First-principles data

FeCl₂ (iron(II) chloride) (C2/m), uniaxially strained by +1.5% along [010], zero transverse strain; WC (remark: not the ground state); largest single-site spin moment (m_max) 3.471 μ_B; vs measured: unstrained FeCl2 (CdCl2 type, R-3m): ordered moment = 4.5 μB (for Fe, extrapolated to 0 K)
YScAl2O6 (P21/c); DFT (PBE); electron effective mass m* 0.51 mₑ
TiNbI₆ (Fm3̄m), under 1 GPa; rVV10; total magnetic moment per atom 0.0 μB/atom
La2NiLiSb4 (P-4m2); DFT (PBE); formation energy from the elements -0.8 eV per atom
PtAgRhAl (Pmmm); DFT-LDA; volume 14 Å^3/atom
TiSiC₂ (P6₃mc); DFT (PBEsol); volume 12 Å^3/atom
Zn₂SSe (P3m1), biaxially strained by +2% in the (0001) plane; DFT (PBE); lattice parameter a 4.022 Å; lattice parameter c 6.402 Å; calculated density 4.477 g/cm3; average nearest-neighbor distance 2.406 Å; minimum distance from Zn to its nearest neighbors 2.363 Å; distance from zinc to the furthest atom in its first coordination sphere 2.489 Å
Nb2CN (P4/mmm), +2.25% shear strain between [110] and [001]; DFT (PBEsol); average nearest-neighbor distance 2.206 Å; minimum distance from N to its nearest neighbors 2.206 Å; distance from nitrogen to the furthest atom in its first coordination sphere 2.207 Å
CdHgS2 (P3m1), +1.5% biaxial strain in the (0001) plane, other dimensions held; PET-OMAD-S (machine-learned potential); total energy per atom referenced to zero strain 4.530 meV atom⁻¹; average in-plane normal stress (+ tensile, − compressive) 1.879 GPa
HfIr₂NiSi₄ (Pm), biaxially strained by -1.6% in the (010) plane; DFT (PBE); distance from hafnium to the furthest atom in its first coordination sphere 3.220 Å; ε⊥ (normal to the (010) plane) 1.625 %
C (Fd-3m), -1.5% biaxial strain in the (001) plane; PBE+D4; orientationally averaged effective hole mass (harmonic average) 0.337 mₑ; total energy per atom referenced to zero strain 9.521 meV atom⁻¹; average in-plane normal stress (+ tensile, − compressive) -18.52 GPa; vs measured: C (diamond, Fd-3m): hole mass = 1.1 m_e (single crystal, 1e+16 carriers per cm³, 300 K, type IIb, p-type, optical)
NbWCN (Pmm2); DFT (PBEsol); distance from nitrogen to the furthest atom in its first coordination sphere 2.242 Å
O (oxygen) (P3₂21); r2SCAN+D3(BJ); volume 12 Å^3/atom
Ba₂ZrTiO₆ (Fm3̄m), biaxially strained by -1% in the (001) plane; PET-OMat-S (machine-learned potential); volume 14 Å^3/atom
YErV₂O₈ (I4̄), biaxially strained by +3% in the (001) plane; DFT (PBEsol); theoretical electronic band gap 0.6 eV
SiGe (Imm2); r2SCAN meta-GGA; theoretical minimum direct band gap 0.662 eV
cadmoselite (cadmium(II) selenide); WC; orientationally averaged effective hole mass (harmonic average) 0.160 mₑ; vs measured: hole mass = 0.6 m_e (density-of-states)
CuPt-type InGaP₂; HSEsol; theoretical electronic band gap 1.5 eV; vs measured: band gap = 1.85 eV (CuPt-ordered, 298 K, ordered alloy, smallest gap observed)
alpha-quartz silicon dioxide, uniaxial [11̄00] strain of +3%; DFT (PBEsol); mean ε_trans -0.314 %
Fe₃Co₂Ni (P4/mmm), biaxially strained by +0.5% in the (100) plane; MACE-MPA-0 (machine-learned potential); volume 12 Å^3/atom
ScSb₃Se₄Te₂ (R3m), uniaxial [0001] strain of -2%; PBE+D3(BJ); lattice parameter a 4.067 Å; lattice parameter c 56.19 Å; calculated density 6.073 g/cm3; average nearest-neighbor distance 2.849 Å; minimum distance from Sc to its nearest neighbors 2.674 Å; distance from scandium to the furthest atom in its first coordination sphere 2.829 Å
PbBe₂Ge₂ (P4/nmm), uniaxial [100] strain of +1.5%; DFT-LDA (remark: doubtful: the k-mesh, or the interpolation on it, may be too coarse); density of electronic states g(E) within roughly 0.2 eV on either side of the Fermi level 0.219 states/eV per atom
Ba₂MgCl₆ (P3̄m1); BLYP+D3(BJ); electron effective mass m* 0.51 mₑ
coloradoite (mercuric telluride); r2SCAN+SOC; volume 35 Å^3/atom; vs measured: volume = 33.70 Å³/atom (diffraction)